Computed values

Experiment gives ZnSeO3 (Pbca) a = 6.225, b = 11.976, c = 7.188 Å (diffraction, on the paper's own axes). MS2 gives ZnSeO3 (Pbca) an a-axis length of 6.253 angstrom, a unit-cell edge length b of 11.878 angstrom and a unit-cell edge length c of 7.287 angstrom.

When Ti4AlN3 (P63/mmc) is measured, a = 2.99, c = 23.37 Å. rev-vdW-DF2 predicts that Ti4AlN3 (P63/mmc) has an a-axis length of 2.979 angstrom and a unit-cell edge length c of 23.364 angstrom.

Experiment gives BaGe2 (I41/amd) a = 4.769, c = 14.737 Å. HSE06 predicts that ThSi2-type BaGe2 has an a-axis length of 4.811 angstrom and a unit-cell edge length c of 14.639 angstrom.

Experimentally, SnGa4Se7 (Pc) has a = 7.577, b = 6.666, c = 13.023 Å (293 K, X-ray diffraction, on the paper's own axes). r2SCAN+rVV10 gives SnGa4Se7 (Pc) an a-axis length of 7.592 angstrom, a unit-cell edge length b of 6.676 angstrom, a unit-cell edge length c of 13.044 angstrom and a lattice angle β of 106.78 deg.

r2SCANh predicts that SrHI3O9 (P21/c) has an a-axis length of 7.067 angstrom, a unit-cell edge length b of 16.074 angstrom, a unit-cell edge length c of 7.376 angstrom and a lattice angle β of 93.12 deg.

When TiF3 (R-3c) is measured, a = 5.434, c = 13.642 Å (diffraction). r2SCAN gives rhombohedral TiF3 (R-3c) an a-axis length of 5.428 angstrom and a unit-cell edge length c of 13.531 angstrom.

Measurements on LuPO4 (I41/amd) find a = 6.792, c = 5.955 Å (diffraction). revPBE gives xenotime-type LuPO4 an a-axis length of 6.951 angstrom and a unit-cell edge length c of 6.020 angstrom.

When FeGe (P6/mmm) is measured, a = 4.993, c = 4.053 Å (B35 (CoSn-type) kagome, single crystal, 270 K, synchrotron single-crystal XRD). LDA predicts that kagome FeGe has an a-axis length of 4.864 angstrom and a unit-cell edge length c of 3.914 angstrom.

Measurements on Bi2SrO6 (P-31m) find a = 5.541, c = 5.34 Å (diffraction). r2SCAN+D4 predicts that Bi2SrO6 (P-31m) has an a-axis length of 5.563 angstrom and a unit-cell edge length c of 5.322 angstrom.

In the lab, GdIn3 (Pm-3m) shows a = 4.607 Å (single crystal, 295 K, X-ray diffraction). r2SCAN+D4 predicts that GdIn3 (Pm-3m) has an a-axis length of 4.613 angstrom.

As measured, HgTe (F-43m) has a = 6.429 Å (sphalerite, 298 K). r2SCAN gives zinc-blende HgTe an a-axis length of 6.568 angstrom.

As measured, Na3MoO4Cl (P4/nmm) has a = 7.494, c = 5.341 Å (296 K, diffraction). vdW-DF3-opt2 gives Na3MoO4Cl (P4/nmm) an a-axis length of 7.469 angstrom and a unit-cell edge length c of 5.306 angstrom.